Calculated properties

Compound & Space group & System & Functional & Remark & Result & measured \\
\hline
SnPb3C2Ge2 & Pmm2 & biaxial ε∥ = -0.8%, (001) plane & LDA & - & density of states within about 0.2 eV of the Fermi level 0.262 states/eV per atom & - \\
ordered Ga0.25Al0.75P0.75Sb0.25 & Cm & uniaxial strain ∥ [010]: -3%, transverse dimensions constant & HISS & - & calculated band gap 1.16 eV & - \\
BaCaGa4O8 & Imm2 & at 10 GPa & PBEsol & - & static dielectric constant 10.3 & - \\
pyrite-type palladium diselenide & - & biaxial ε∥ = +2.25%, (001) plane & optB86b-vdW & - & volume 20.5 Å³/atom & unstrained PdSe2 (Pbca): volume = 21.20 Å³/atom (diffraction) \\
In2Ga2Al3N7 & R3m & - & PBEsol & doubtful & static dielectric constant 11.0 & - \\
Pt4Al7Sn & P-43m & - & r2SCAN-L & - & calculated band gap 0.00 eV & - \\
Na3BiS4 & I-42m & - & evGW@r2SCAN & - & calculated smallest direct gap 3.823 eV & - \\
MgCN2 & R-3m & -0.5% biaxial strain in the (11-20) plane & r2SCAN & - & volume 10.7 Å³/atom & - \\
Li & Im-3m & -2.4% uniaxial strain along [001] & MEAM (force field) & - & volume 21.5 Å³/atom & unstrained Li (Im-3m): volume = 21.63 Å³/atom (293 K, diffraction) \\
CaCd7O8 & P3m1 & - & r2SCANh+SOC & - & calculated smallest direct gap 1.334 eV & - \\
ordered Ti3In0.5Ga0.5N & Fm-3m & - & r2SCAN & doubtful: the cell and its end members may not have kept one structure & energy of mixing from Ti3InN and Ti3GaN in the Pm-3m structure 8.400 meV/atom & - \\
Rb2InSbTe4 & P2/m & lattice fixed to that of Rb2YSbTe4 & PBEsol & doubtful & mean electronic relative permittivity 11.10; long-wavelength refractive index (mean over directions) 3.332 & - \\
Sr2LaRuO6 & P-1 & - & MS-B86bl & not the ground state & calculated band gap 0.73 eV & - \\
Si3CGe2 & I-4m2 & -3.6% uniaxial strain along [110] & r2SCAN & - & mean transverse strain 0.992 % & - \\
YSnN2 & R-3m & - & PBEsol & - & bulk modulus 139 GPa & - \\
YMn2Cd & R3m & - & AM05 & doubtful: a missing or small moment may come from starting with too little spin, or none & density of states within about 0.2 eV of the Fermi level 0.989 states/eV per atom; mean Fermi velocity 2.164 10⁵ m/s; largest spin moment on one atom 0.000 μB & - \\